DFT results

With HSEsol, we obtain for a (010)-oriented InGa2AsSb2 surface (space group Cm, #8) (film 8.6 angstroms in thickness) a theoretical energy gap of 1.34 eV.

Calculations on a (110)-oriented RbNbS3 surface (space group Cmc21, #36) (film 12.2 angstroms in thickness) with r²SCAN (remark: doubtful: the cells may differ in a second way, such as a distortion that only some of them made, so their differences needn't come from the stated change) yield a theoretical energy gap of 0.50 eV.

With GGA-PBEsol, we obtain for a (100)-oriented MgAg2TiS4 surface (space group I-4, #82) (film 11.3 angstroms in thickness) a theoretical energy gap of 1.18 eV.

Calculations on CoPt2Ge4 (space group C2/m, #12) with HSE yield a theoretical energy gap of 0.00 eV.

Calculations on a film, in (100) orientation, of GdVO4 (~7 Å thick, outermost O replaced by S) with HSE yield a theoretical energy gap of 2.55 eV.

Calculations on ordered BaPbHf1.5Zr0.5O6 (space group P-4m2, #115) with evGW@r2SCAN yield a theoretical energy gap of 3.86 eV.

Calculations on KCuO2 (space group Cmcm) with HSEsol yield a theoretical energy gap of 2.94 eV.

With HSE06+D3(BJ), we obtain for a 2D form of TaPtSe3Te (space group Cm, #8) (4 ML) a theoretical energy gap of 0.00 eV.

With GGA-PBEsol, we obtain for a (100)-oriented Fr2HgF2Cl2 surface (space group I4/mmm, #139) (film 7.4 angstroms in thickness) a theoretical energy gap of 1.91 eV.

With HSE, we obtain for a (100)-oriented Ti4CoCu3 surface (space group I4mm, #107) (film 4.3 angstroms in thickness) a theoretical energy gap of 0.00 eV.

Calculations on RbKS (space group Pnma, #62) with N12-SX yield a theoretical energy gap of 3.27 eV.

Calculations on a (001)-oriented EuIrSn2 surface (space group Cmcm, #63) (film 3.7 angstroms in thickness) with HSE yield a theoretical energy gap of 0.00 eV.

With HSE06+D3, we obtain for a 2D form of TiP2O6F2 (space group P-3m1, #164) (1L) a theoretical energy gap of 4.16 eV.

With r2SCAN+SOC, we obtain for a (100)-oriented Co4Ni5 surface (space group I4/mmm, #139) (film 7.4 angstroms in thickness) a theoretical energy gap of 0.00 eV.

With HSE03, we obtain for a (10-10)-oriented Fe3As surface (space group P63/mmc, #194) (film 4.3 angstroms in thickness) a theoretical energy gap of 0.00 eV.

Calculations on Zr3C2O (space group C2/m, #12) with BEEF-vdW yield a theoretical energy gap of 0.00 eV.

With HSE, we obtain for a (001)-oriented NbPt2Pd6 surface (space group C2/m, #12) (film 17.7 angstroms in thickness) a theoretical energy gap of 0.00 eV.

With r²SCAN, we obtain for the (10-11) surface of BaSi2 (space group P6/mmm) (14.5 Å film) a theoretical energy gap of 0.00 eV. As measured, bulk BaSi2 (Pnma) has a band gap of 1.24 eV (diffuse reflectance).

Calculations on AgCu3Au4Sn4 (space group C2/m, #12) with HSE yield a theoretical energy gap of 0.00 eV.

Calculations on Sn2Ge6Se6TeS (space group Imm2) with HSE yield a theoretical energy gap of 0.55 eV.

Calculations on a (101)-oriented Sc4IrBi2 surface (space group I4/mcm, #140) (film 12.3 angstroms in thickness) with HSE12 yield a theoretical energy gap of 0.00 eV.

With HSE, we obtain for CaY2O4 (space group Fd-3m, #227) a theoretical energy gap of 5.82 eV.

Calculations on a (100)-oriented Ti2PtSi2 surface (space group P4/mbm, #127) (film 15.4 angstroms in thickness) with MGGAC yield a theoretical energy gap of 0.00 eV.

With HSE, we obtain for the (010) surface of IrN2 (space group P21/c) (9.8 Å film) a theoretical energy gap of 0.00 eV.